germanium disulphide-II, -1.5% equibiaxial strain in (110) by GGA-PBEsol -> calculated smallest direct gap 2.555 eV
MnFePd3Ni3 in P4mm by MACE-MPA-0 (machine-learned potential) -> shear modulus (Hill average) 74.33 GPa, Young's modulus (Hill average) 193.7 GPa, elastic constant C11 231.9 GPa, elastic constant C12 118.8 GPa, elastic constant C13 139.6 GPa, elastic constant C33 215.0 GPa
Sr3CuFe2O6 in P4/mmm by GGA-PBE -> density of states within about 0.4 eV of the Fermi level 0.383 states/eV per atom, spin polarisation near the Fermi level -59.71 %, largest spin moment on one atom 3.012 μB
B1 lutetium monosulfide by revPBE -> volume 19.6 Å³/atom [lab value: volume = 18.82 Å³/atom (diffraction)]
TiPtPd2Ge2 in P2/m by GGA-PBE -> mean distance from the Ti site to its 11 nearest neighbours 2.814 Å
ordered Sn0.25Si0.75C in P-43m, [111] axis strained uniaxially by -0.8% by r²SCAN -> lowest optical phonon at the zone centre (negative if imaginary) 228.2 cm⁻¹, mean electronic relative permittivity 7.322, long-wavelength refractive index (mean over directions) 2.706
A-type yttrium sesquioxide, +2% equibiaxial strain in (11-20) by MS2 -> volume 13.7 Å³/atom [lab value: unstrained Y2O3 (Ia-3): volume = 15.07 Å³/atom (298 K, diffraction)]
CoMnTe2 in P-3m1 by WC (remark: doubtful: it includes the strain energy of another functional's geometry) -> formation energy -0.06 eV/atom
WZr4C5 in R-3m by GGA-PBE -> formation energy -0.75 eV/atom
Cu2SnBi in P-6m2 by GGA-PBE (remark: without LO-TO splitting) -> highest zone-center phonon 196 cm-1
WVO4 in I-4m2 by PW91 -> calculated band gap 0.00 eV
Mg2CaCl6 in C2/m by PBE+D3(BJ) -> mean distance from the Ca site to its 6 nearest neighbours 2.709 Å
CdI2-type iron dibromide, [11-20] axis strained uniaxially by -1% by rev-vdW-DF2 -> mean transverse strain 0.250 %
NbW3S8, ultrathin sheet, uniaxial ε = -2.4% along the shortest lattice translation by PET-MAD-S 1.6 (machine-learned potential) -> energy relative to the unstrained cell 6.182 meV/atom, uniaxial stress, positive in tension -2.927 N/m
GeSi5C6 in P3m1 by GGA-PBE -> calculated band gap 1.70 eV
YAgOS in I-4m2, at 6 GPa by HSE -> calculated band gap 1.03 eV
bismuth orthotantalate in I41/amd by LDA (remark: doubtful: it includes the strain energy of another functional's geometry) -> energy relative to the Cmmm structure 38.24 meV/atom
Ga2Al4AsPSb4 in P3m1 by PET-OMAD-S (machine-learned potential) -> volume 26.3 Å³/atom
Pt3Zn3SnSb in Pmm2, -0.75% equibiaxial strain in (100) by GGA-PBE -> density of states within about 0.2 eV of the Fermi level 0.302 states/eV per atom, energy relative to the unstrained cell 0.836 meV/atom, mean in-plane stress, positive in tension -0.982 GPa
Rb3VO3 in P21/c by PBE+U -> formation energy -1.84 eV/atom
CuScF4 in R-3m by revPBE -> volume 12.8 Å³/atom
GdPd in Cmcm, -0.5% uniaxial strain along [010] by GGA-PBEsol -> magnetic moment 3.59 μB/atom
Mg3SeTe2 in Imm2, [100] axis strained uniaxially by +1.5% by GGA-PBEsol -> lattice constant a 4.507 Å, lattice constant b 13.33 Å, lattice constant c 6.173 Å, density 3.646 g/cm³, mean distance to the nearest neighbour 2.651 Å, shortest distance from Mg to its first shell of neighbours 2.577 Å
PbSn2SSe2 in P3m1 by vdW-DF-cx -> formation energy -0.62 eV/atom